Computed values

Compound; Space group; Case; Method; Polycrystalline shear wave velocity [km s⁻¹]; Debye characteristic temperature from elastic data [K]; observed
IrNi8; No. 139; -; DFT-r2SCAN; 3.156; 470.8; -
Nb3Fe2Au; P4/mmm; -; DFT-PBEsol; 2.483; 338.3; -
Cu6MgGe; No. 65; Cmmm ordered phase; PET-OMat-S (machine-learned potential); 1.914; 273.8; -
Mn2Ni3Au3; No. 47; -; DFT-r2SCAN; 2.243; 310.6; -
Cd2Zn2Hg2S3Se3; P1; P1 order with 75% unlike pairs; Stillinger-Weber (force field); 2.183; 249.7; -
hcp scandium; No. 194; -; DFT-r2SCAN; 3.056; 347.3; transverse speed of sound = 3.07 km/s, Debye temperature = 360 K (compiled low-temperature limit)
CuAlSTe; Ama2; -; MACE-MPA-0 (machine-learned potential); 2.094; 245.3; -
Al3PAs2; I-4m2; -; DFT-r2SCAN; 3.799; 448.1; -